{"compound": "TiMoN2", "space_group": "P-3m1", "method": "LDA", "remark": "without LO-TO splitting", "highest Γ-point phonon frequency [1/cm]": 642}
{"compound": "zinc-blende CdTe", "space_group": "F-43m", "method": "PET-OMAD-S+D3(BJ) (machine-learned potential)", "remark": "without LO-TO splitting", "highest Γ-point phonon frequency [1/cm]": 154, "lab value": "highest zone-centre phonon 141 cm⁻¹ (Raman scattering)"}
{"compound": "MgSeTeZn", "space_group": "Pmm2", "method": "r2SCAN", "remark": "without LO-TO splitting", "highest Γ-point phonon frequency [1/cm]": 287}
{"compound": "L10 FePt", "method": "SevenNet-0 (machine-learned potential)", "remark": "without LO-TO splitting", "highest Γ-point phonon frequency [1/cm]": 139}